YKRb2F6 (R3); r²SCAN; total magnetic moment per atom 0.00 μB/atom
Ag2SiS3 (Cmc21); r²SCANh; average volume per atom 21.4 Å³ per atom
Ni2Si (Cmc21); r²SCAN; formation energy per atom -0.49 eV per atom [experimental value: Ni2Si (anti-PbCl2 type, low-temperature form, Pnma): formation enthalpy -132 kJ/mol (298 K)]
Bi3LaO4Te2 (C2/m); r²SCAN+D4; average volume per atom 20.6 Å³ per atom
KNbCl6 (potassium hexachloroniobate(V)) (P-6c2); r²SCAN+rVV10; total magnetic moment per atom 0.00 μB/atom
TiF3 (C2/c); r²SCAN+U; average volume per atom 13.8 Å³ per atom [experimental value: TiF3 (R-3c): volume 14.53 Å³/atom (diffraction)]
Hf2(CN2)N2 (P-3m1); r²SCAN+rVV10; average volume per atom 12.2 Å³ per atom
Co3O4 (cobalt(II,III) oxide) (I-4), transition: Curie; r²SCAN+U fit to orders; Curie–Weiss temperature ΘCW from exchange parameters fitted to magnetic orderings -966 K [experimental value: Co3O4 (spinel, Fd-3m): Curie-Weiss temperature -53 K]